Simulation summary

Q: What does r²SCAN+D3(BJ) give for N (nitrogen) in No. 71?
A: The mean atomic volume is 19.5 Å^3/atom.

Q: What does r²SCAN give for ordered K0.5Na0.5Mg0.5Cd0.5Bi in No. 25?
A: The mean atomic volume is 31.6 Å^3/atom.

Q: What does PBEsol give for PdNiCo10Mn8 in No. 139 (-2.4% (001) biaxial strain)?
A: The mean atomic volume is 11.0 Å^3/atom.

Q: What does LDA give for Sn2CdPbSe4 in No. 66 (remark: doubtful: it includes the strain energy of another functional's geometry)?
A: The ΔHf is -0.48 eV per atom.

Task: estimate the PBEsol result for Fe6CoPt2Mn in P4mm.
Answer: mean atomic volume 11.9 Å^3/atom

Task: estimate the r²SCAN-L result for Ta2B (ditantalum boride) in No. 140 (+4.5% (001) biaxial strain).
Answer: mean atomic volume 14.5 Å^3/atom
When unstrained Ta2B (I4/mcm) is measured, the volume is 13.56 Å³/atom (diffraction).

Q: What does PBEsol give for VZrSi2O7 in No. 5 (ferromagnetic configuration)?
A: The ΔHf is -2.81 eV per atom.

Task: estimate the MACE-MPA-0+D3(BJ) (machine-learned potential) result for MnMg7O8 in No. 123 ([110] axis strained uniaxially by -1%).
Answer: energy relative to the unstrained structure 0.805 meV atom⁻¹ and σ_uniaxial (tensile > 0) -2.697 GPa